Li2PtC6 (R-3m) / HSE06 / magnetization M: 0.00 μB/atom
Ti2Nb3MoC6 (C2/m) / r2SCAN / calculated electronic band gap: 0.00 eV
Cu3O (P42/nnm) / r2SCAN / V/N: 12.1 Å³ per atom
Ta8O (I4/mmm) / r2SCAN, intrinsic part, bands filled at 300 K / spin-Hall conductivity (SHC) at the r²SCAN level: -520 ħ/e S/cm / SHC for spin along the spin-current direction (r2SCAN): 20 ħ/e S/cm
La2Cu2O5 (C2/c, no. 15) / r2SCAN+U / shear modulus μ: 63.8 GPa / Young's modulus: 167 GPa
CsCd2InTe4 (P3121) / HSE06 / magnetization M: 0.00 μB/atom
rock-salt YSb (Fm-3m, no. 225) / r2SCAN+rVV10 / V/N: 29.6 Å³ per atom; vs experiment: volume 29.28 Å³/atom (diffraction)
Rh3B2 (R-3c, no. 167) / r2SCAN / compression modulus: 246 GPa
Cs3KGe (I-43m, no. 217) / r2SCAN / enthalpy of formation: -0.08 eV per atom
Y2Hf2PO2N2Cl (P-3m1, no. 164), temperature: 300 / Boltzmann equation in PET-MAD, on a structure that the potential relaxed and DFT didn't / fractional contribution of the wave-like channel to κph at T = 300 K from the BTE using a machine-learning potential (MLP): 1.93 % / τ_4ph⁻¹/τ_tot⁻¹ for heat-carrying phonons at T = 300 K (machine-learned potential, Boltzmann equation): 6.9 % / Λ50 at 300 K (phonon BTE, MLIP): 23.1 nm / κL along a at 300 K (MLIP, BTE): 8.53 W/(m K) / lattice thermal conductivity along the b axis at 300 K from the Boltzmann transport equation with a machine-learning potential: 8.53 W/(m K) / c-axis lattice thermal conductivity at 300 K from the Boltzmann transport equation with a machine-learned potential: 1.79 W/(m K)
LiBiTe2 (I41/amd), (101) surface / r2SCAN+rVV10 / IP: 5.13 eV
TeSe3 (P3121, no. 152) / r2SCAN / V/N: 30.6 Å³ per atom
Hf2TlC MAX phase / r2SCAN / crystallographic density Dx: 13.41 g cm⁻³ / decomposition energy (negative if stable): -41 meV/atom / E_coh per atom: 6.33 eV per atom / density of states at the Fermi energy: 0.23 per eV per atom; vs experiment: density 13.65 g/cm³ (M2AX (211 MAX phase), theoretical density from lattice parameters)
Li10Au3Zn4GaAl2As10 (C222), (051) surface / r2SCAN / surface energy: 0.47 J/m2
ZnInAl2As3Se (Pmm2, no. 25), temperature: 300 / Boltzmann equation in r2SCAN / r2SCAN direction-averaged lattice thermal conductivity κL at 300 K: 14.2 W/(m K) / r2SCAN BTE phonon thermal conductivity κph in the direction of poorest heat conduction at 300 K: 12.28 W/(m K) / κL anisotropy (max/min) at 300 K from the r²SCAN phonon BTE: 1.24 / r2SCAN BTE mode-averaged phonon linewidth normalized by frequency at 300 K: 0.90 % / coherence fraction κC/(κP + κC) at 300 K from r2SCAN BTE calculations: 0.48 %
Ge2SiO6 (P42/mnm, no. 136), temperature: 300, grain: 20 / r2SCAN / maximum directional lattice thermal conductivity at 300 K from the Boltzmann transport equation with r2SCAN: 42.39 W/(m K) / directionally averaged lattice thermal conductivity κl at 300 K for a monoisotopic composition (Peierls–Boltzmann equation, r2SCAN): 38.16 W/(m K) / four-phonon scattering fraction for heat-carrying modes at 300 K from the Boltzmann transport equation with r2SCAN: 1.8 % / Λ50 at 300 K (phonon BTE, r2SCAN): 89.8 nm / lattice thermal conductivity along the a axis at 300 K from the Boltzmann transport equation with r2SCAN: 33.47 W/(m K) / b-axis lattice thermal conductivity at 300 K from the Boltzmann transport equation with r2SCAN: 33.47 W/(m K)